Calculated properties

According to PBE+D3(BJ), HfS8Sn3 (C2/m) has a CBM effective mass of 0.46 m0. At the r²SCAN level, CCo2 (Pnnm) shows a lattice parameter a of 4.323 Å, a cell length b of 4.327 Å, a c lattice constant of 2.860 Å, a D_calc of 8.064 g/cc, an average nearest-neighbor distance ⟨d_NN⟩ of 1.886 Å and a min. C–1NN distance of 1.886 Å. As measured, CCo2 (Pnnm) has a = 4.371, b = 4.447, c = 2.897 Å (diffraction, on the paper's own axes) and a density of 7.67 g/cm³ (X-ray density). At the DFT-LDA level, zinc-blende BeS (F-43m) shows a hole effective mass (harmonic mean over directions) of 0.452 m0. According to PET-OMat-S (machine-learned potential), N5Nb2Ta2Ti (R3m) (remark: without LO-TO splitting) has an ω_max(Γ) of 528 1/cm. At the PET-MAD-S 1.6 (machine-learned potential) level, Al5As6Ga2InN2 (Pm) shows a formation energy from the elements of -0.52 eV atom⁻¹. According to PBE+D3(BJ), ScSb3Se4Te2 (R3m) (-0.5% biaxial strain in the (0001) plane) has a calculated energy gap of 0.47 eV. At the rev-vdW-DF2 level, ordered Sn0.75Ge0.25O (Cm) (at 2 GPa) shows a lattice parameter a of 4.873 Å, a cell length b of 4.643 Å, a c lattice constant of 11.40 Å, a D_calc of 6.344 g/cc, an average nearest-neighbor distance ⟨d_NN⟩ of 2.072 Å and a min. Ge–1NN distance of 1.926 Å. According to r²SCAN, AlGaO6Sc2 (R3) (remark: doubtful: it includes the strain energy of another functional's geometry) has a formation energy from the elements of -3.25 eV atom⁻¹. At the MACE-MPA-0 (machine-learned potential) level, Al2LuO6Y (P-3m1) (+1% biaxial strain in the (0001) plane) shows a strain energy of 1.508 meV per atom and an average in-plane stress (tensile positive) of 2.038 GPa. At the SevenNet-0 (machine-learned potential) level, ordered Ge0.125Si0.875 (Cm) (started as Cm) shows a relative energy E_rel (reference: P1 structure) of 0.00 meV per atom. At the GGA-PBE level, CaNi2P2 (I4/mmm) (+3.6% uniaxial strain along [001]) shows a calculated energy gap of 0.00 eV. According to PET-MAD-S 1.6 (machine-learned potential), AgInTe2 (P-4m2) has a Hill-averaged shear modulus G_H of 12.32 GPa, a Young's modulus E in the Hill approximation of 33.62 GPa, a relative energy E_rel (reference: I-42d structure) of 5.47 meV per atom, a VRH Poisson's ratio of 0.364, an aggregate compressional wave velocity V_P of 3.143 km s⁻¹ and a transverse elastic wave velocity in the polycrystal of 1.453 km s⁻¹. Experiment gives AgInTe2 (I-42d) a longitudinal speed of sound of 3.125 km/s (polycrystal, 295 K, ultrasonic pulse-echo). Experiment gives AgInTe2 (diamond-like, I-42d) a transverse speed of sound of 1.516 km/s (ceramic, ultrasonic resonance interference).